According to DFT (LDA), CoNi$_2$Si$_6$(100) surface [Immm] (film 3.8 angstroms in thickness) has a calculated band gap of 0.00 eV.
At the PBEsol+D3 level, MgZn$_5$O$_6$(10$\bar{1}$0) surface [P31m] (film 4.9 angstroms in thickness) shows a calculated band gap of 2.18 eV.
At the revTPSS level, a 2D sheet of Janus SnSSe (2L) shows a calculated band gap of 0.89 eV. Measurements on SnSSe (alloy, P-3m1) find a band gap of 1.59 eV (nanostructure, diffuse reflectance).
According to PBE0, Ru$_4$Te$_5$Se$_3$ [R3] has a calculated band gap of 1.55 eV.
At the revPBE level, the (111) surface of fluorite-type CoSi2 [Fm-3m] (18.4 Å film) shows a calculated band gap of 0.00 eV.
According to DFT-r2SCAN, the (100) surface of Pb2SSe [P4/nmm] (4.3 Å film) has a calculated band gap of 1.90 eV. In experiments on bulk PbS0.5Se0.5 (alloy, Fm-3m), the band gap is 0.33 eV (300 K).
At the DFT-PBE level, HgSnCO(11$\bar{2}$0) surface [R3m] (film 10.9 angstroms in thickness) shows a calculated band gap of 0.40 eV.
According to DFT-r2SCAN, wurtzite BP(10$\bar{1}$0) surface (film 8.3 angstroms in thickness) has a calculated band gap of 0.92 eV. When bulk BP (zinc blende, F-43m) is measured, the band gap is 2.0 eV.